crystal, space group, system, theory, remark, computed band gap [eV], measured
hexagonal MoP, -, (112̄0) plane strained biaxially by -1%, BLYP, -, 0.0, "unstrained MoP (P-6m2): band gap 0 eV (a metal, no gap)"
CaZn7O8, P3m1, +1.5% biaxial strain in the (10-10) plane, hybrid DFT (HSE06), -, 2.7, -
SnFe₃Ge₂, "P6/mmm, hexagonal", -1.5% axial strain in the [112̄0] direction, LDA (VWN), -, 0.0, -
AlBN₂, "P4̄m2, tetragonal", 5 GPa, DD-RSH-CAM, -, 5.3, -
LiCo₂GaO₄, "I4̄2m, tetragonal", -, hybrid DFT (HSE06), not the ground state, 2.7, -
tetragonal CaWO₄, -, -, DFT (r2SCAN), -, 4.6, -
Li₂CdSiSe₂STe, "Cm, monoclinic", (001) plane strained biaxially by +2.4%, hybrid DFT (HSE06), -, 2.3, -
MgCdZn3Te5, R3m, -, DFT (LDA), -, 1.1, -
B2 RuZr, Pm-3m, -, HSEsol, -, 0.0, -
Rb₂Na₂HfTe₄, "C222, orthorhombic", -, DFT (PBEsol), -, 1.9, -
Pb4Se3Te, C2/m, -, hybrid DFT (HSE06), -, 0.9, -
Ta₂WRu₂, "I4mm, tetragonal", -, hybrid DFT (HSE06), -, 0.0, -